Computed values

* titania (P42/nmc): PW91 mean atomic volume 10 Å³/atom; vs expt.: TiO2 (P42/mnm): volume 10.41 Å³/atom (diffraction)
* lead scandium niobate (Pmm2): rev-vdW-DF2 mean atomic volume 14 Å³/atom
* Au4InSb (C2): DFT-PBE mean atomic volume 22 Å³/atom
* Cu2AuAg (Pmm2), -1% (001) biaxial strain: DFT-PBE mean atomic volume 15 Å³/atom
* MgCoO2 (Pmc21), -0.75% biaxial strain in the (001) plane: rigid-ion Morse (force field) mean atomic volume 12 Å³/atom
* CaCuSnO4 (I4mm): DFT-PBEsol mean atomic volume 12 Å³/atom
* In3TlSb2Bi2 (Cm): DFT (LDA) mean atomic volume 36 Å³/atom
* BaCaTi2O6 (P4mm): DFT-PBE mean atomic volume 13 Å³/atom
* CrHg6 (Fm-3m): DFT-PBEsol mean atomic volume 23 Å³/atom
* ordered AlP0.75As0.25 (Amm2): r2SCAN+D4 mean atomic volume 21 Å³/atom
* tungsten mononitride (P63/mmc): PET-OMat-S (machine-learned potential) mean atomic volume 10 Å³/atom; vs expt.: WN (P-6m2): volume 10.23 Å³/atom (diffraction)
* AgBiO2 (C2/m): MACE-MPA-0 (machine-learned potential) mean atomic volume 20 Å³/atom
* Ta4OsFe2Ir (R-3m), uniaxial strain ε = -2.4% along [0001]: DFT-PBE mean atomic volume 15 Å³/atom
* Nb5CN4 (R-3m): DFT-PBEsol mean atomic volume 11 Å³/atom
* BAlAsSb (R3m): PBE+D3(BJ) mean atomic volume 20 Å³/atom
* ordered Ta0.5Nb0.5C (C2/m), uniaxial strain ε = -1.6% along [001]: PET-OMat-S (machine-learned potential) mean atomic volume 11 Å³/atom
* InSc3O6 (R-3): DFT-PBE mean atomic volume 12 Å³/atom
* wurtzite GaAs (P63mc), -1% biaxial strain in the (10-10) plane: DFT-PBEsol mean atomic volume 22 Å³/atom; vs expt.: unstrained GaAs (F-43m): volume 22.59 Å³/atom (diffraction)
* Co3NiSi8 (Pm-3m): GFN1-xTB (tight binding) mean atomic volume 14 Å³/atom
* Ru2GeSi (P21), -0.8% uniaxial strain along [001]: PET-OMAD-S (machine-learned potential) mean atomic volume 13 Å³/atom
* MnFeNi6 (Fm-3m), -0.75% (001) biaxial strain: MEAM (force field) mean atomic volume 11 Å³/atom
* ordered WS0.25Se1.75 (P3m1): GFN1-xTB (tight binding) mean atomic volume 19 Å³/atom
* Ca2HfZrO6 (Fm-3m): DFT-PBEsol mean atomic volume 14 Å³/atom
* copper manganese tin sulfide (Fmm2): WC mean atomic volume 20 Å³/atom